{"compound": "monoclinic WO2", "space_group": "P21/c", "method": "PBE0", "atomic volume [Å³/atom]": 11.0, "observed": "volume = 11.09 Å³/atom (diffraction)"}
{"compound": "zirconium silicate", "space_group": "I41/amd", "method": "PBE+D3", "atomic volume [Å³/atom]": 11.0, "observed": "volume = 10.90 Å³/atom (diffraction)"}
{"compound": "GdNO5H2", "space_group": "P21", "method": "vdW-DF-cx", "atomic volume [Å³/atom]": 10.0, "observed": "volume = 10.11 Å³/atom (296 K, diffraction)"}
{"compound": "L12 Cu3Pt", "method": "PBEsol", "atomic volume [Å³/atom]": 12.3}
{"compound": "Heusler MnCo2Ge", "method": "LDA", "atomic volume [Å³/atom]": 10.9}
{"compound": "pyrophanite (manganese titanate)", "space_group": "R-3", "method": "HSE06", "atomic volume [Å³/atom]": 10.8, "observed": "volume = 10.89 Å³/atom (diffraction)"}
{"compound": "silicon-I", "method": "RPBE", "atomic volume [Å³/atom]": 20.8, "observed": "volume = 20.02 Å³/atom (298 K, diffraction)"}
{"compound": "Mn5Si3-type pentatitanium trisilicide", "method": "BLYP", "atomic volume [Å³/atom]": 16.1, "observed": "volume = 15.57 Å³/atom (diffraction)"}